Within r2SCAN, Zr2Cu5Al (Pbam) is found to have a number of 4d electrons per zirconium atom in filled states of 3.2, a Zr 4d-band center vs. EF (occupied states) of -2.11 eV, a number of 3d electrons per copper atom in filled states of 9.7, a Cu 3d-band center vs. EF (occupied states) of -3.40 eV, a number of 3p electrons per aluminum atom in filled states of 2.8 and an Al 3p-band center vs. EF (occupied states) of -3.45 eV. Within r2SCAN, SrZn2AsN (Cmcm) is found to have a 44 component of the elastic stiffness tensor in Voigt notation of 33.7 GPa, a 55 component of the elastic stiffness tensor in Voigt notation of 47.9 GPa and a 66 component of the elastic stiffness tensor in Voigt notation of 17.7 GPa. Within r2SCAN, Sc3Pd2Ga3 (P-62m) is found to have a lightness (L*) of 80, an a* (CIELAB colour) of 0.00, a b* value of 6 and a chroma (C*ab) of 6. Within r2SCAN, Sc3Cu4Ge2Si2 (Immm) is found to have an ε2^inter(0.5 eV) of 39, an ε2^inter(0.75 eV) of 21, an ε2^inter(1 eV) of 18, an ε2^inter(1.25 eV) of 16, an ε2^inter(1.5 eV) of 17 and an ε2^inter(2 eV) of 21. Within r2SCAN, BaSbTeO6 (P312) is found to have a net spin magnetisation including spin-orbit coupling of 0.63 μB per formula unit. Within r2SCAN, Sc2CrAgC (P4/mmm) is found to have a lightness (L*) of 72, an a* (CIELAB colour) of 0.00, a b* value of 0.00 and a chroma (C*ab) of 0.00. Within r2SCAN, Ti4ZnSnC2 (P-6m2) is found to have an EFG Vzz (C) of 0.17 ×10²¹ V/m² and a C-site field-gradient asymmetry parameter of 0.00. Within r2SCAN, stannite-type Cu2CoSnSe4 is found to have a volume of 23 Å³ per atom. As measured, Cu2CoSnSe4 (I-42m) has a volume of 22.72 Å³/atom (diffraction). LiTeO2Br (P21/m) was studied in r²SCAN+rVV10, where its avg. Bader vol. (Li) equals 3.5 Å³, its avg. Bader vol. (Te) equals 16.6 Å³, its avg. Bader vol. (Br) equals 34.9 Å³ and its avg. Bader vol. (O) equals 15.1 Å³. Within r²SCAN+U, YAg3Ni4O12 (Im-3) is found to have an avg. Bader vol. (Ag) of 12.9 Å³, an avg. Bader vol. (Y) of 11.6 Å³, an avg. Bader vol. (Ni) of 7.3 Å³ and an avg. Bader vol. (O) of 10.1 Å³. CaInGaO4 (Cmcm) was studied in r2SCAN, where its energy spacing of the two uppermost valence bands equals 0.00 eV. Within r2SCAN, VBAsO (P4/nmm) is found to have a d ln μ/d ln V of the magnetic moment μ of 0.30 and a modulus of hydrostatic compression of 50.3 GPa. Within HSE06, K2NaCeCl6 (P21/c) is found to have a calculated band gap Eg of 4.9 eV. Within r2SCAN, Na2TlGdO4 (Fmmm) is found to have a total magnetic moment per atom of 0.0 μ_B/atom. Within r²SCAN+rVV10, FrCl3 (Pnma) is found to have a distance between nearest chlorine atoms of 2.21 Å and a dNN(Fr–Cl) of 3.46 Å. La2Ag3ZnSn4 (P-4m2) was studied in r2SCAN, where its R(450 nm) equals 56 %, its R(550 nm) equals 54 %, its R(633 nm) equals 56 % and its R(650 nm) equals 56 %. Within r2SCAN, RhZn2In (I-4m2) (remark: metallic, and in good metals electrons carry most of the heat) is found to have an electronic thermal conductivity κe at 300 K estimated using the Wiedemann-Franz law of 29 W/m-K, a B/G ratio of 2.56, a longitudinal sound velocity vL of 4.65 km/s, a transverse elastic wave velocity vt of 2.36 km/s, an average sound velocity of 2.64 km/s, a Debye temp. of 317 K and a minimum lattice thermal conductivity κ_min of 0.84 W/m-K. V2Fe3Zn2 (Cmmm) was studied in r2SCAN, where its total magnetic moment per atom equals 0.0 μ_B/atom. Within r²SCAN+rVV10, Ba2PdAs3 (Fmmm) is found to have a distance between nearest arsenic atoms of 2.44 Å, a dNN(Pd–As) of 2.44 Å and a dNN(Ba–As) of 3.25 Å. Within r²SCAN+SOC, MnNi6In (P4/mmm) is found to have a spin contribution to the magnetization of 0.80 T. Within r²SCAN+rVV10, Sr4Sb2O (P21/m) is found to have a number of 5s electrons per antimony atom in filled states of 1.8, a VBM-referenced center of mass of the occupied Sb 5s partial DOS of -8.00 eV, a number of 5p electrons per antimony atom in filled states of 4.9, a VBM-referenced center of mass of the occupied Sb 5p partial DOS of -1.10 eV, a number of 2p electrons per oxygen atom in filled states of 5.4 and a VBM-referenced center of mass of the occupied O 2p partial DOS of -3.21 eV. SnF2 (Cc) was studied in r²SCAN+rVV10, where its dNN(Sn–F) equals 2.09 Å. Within r2SCAN, Fe2Co3 (C2/m) is found to have an iron site moment of 2.90 Bohr magnetons. Within r²SCAN+rVV10 shifted to the HSE06 gap, Fr2SiP2 (Ibam) is found to have a na(589 nm) of 2.60, a refractive index n along [010] at λ = 589 nm of 2.61 and a refractive index at 589 nm for light polarized along c of 2.91.